Simulation summary

Within MACE-MPA-0 (machine-learned potential), Hf2 N4 Ti1 V1 (space group P2/m) (remark: without LO-TO splitting) is found to have a highest-frequency Γ mode without LO–TO splitting of 513 cm-1.

Al2 La1 O6 Sc1 (space group Imm2) (under biaxial strain of +4.5% in the (010) plane) was studied in HSE06, where its calculated band-gap energy equals 5.26 eV.

Within PBEsol, Ag1 As1 Se2 (space group R-3m) is found to have a volume of 20.6 A^3/atom. In the lab, it shows a volume of 22.54 Å³/atom (diffraction).

Mg1 O3 Si1 (space group R32) was studied in PBEsol, where its formation energy from the elements equals -2.77 eV atom⁻¹. When Mg1 O3 Si1 (α1) is measured, the formation enthalpy is -1548.9 kJ/mol, or -3.2107 eV/atom (298 K).

Within SCAN, Cs1 Mo2 O8 V1 (space group P-3m1) is found to have a net magnetic moment μ of 0.17 Bohr magnetons per atom.

Within PBE, Al2 Ga1 N3 (space group Cm) is found to have a shortest Ga–X distance (X in the first shell) of 1.957 Å and a largest Ga–ligand distance in the first coordination shell of 1.980 Å.

Within LDA, Ge2 Te5 Ti2 (space group P-3m1) (under biaxial strain of +0.75% in the (11-20) plane) is found to have a mean density of states in a window of roughly ±0.2 eV centred on E_F of 0.722 states/eV per atom.

Ni2Cu (space group I4/mmm) was studied in LDA, where its mean density of states in a window of roughly ±0.2 eV centred on E_F equals 1.859 states/eV per atom, its mean Fermi velocity ⟨v_F⟩ equals 1.851 10⁵ m/s, its near-E_F spin polarization equals -50.84 % and its maximum site-projected spin moment equals 0.354 μ_B.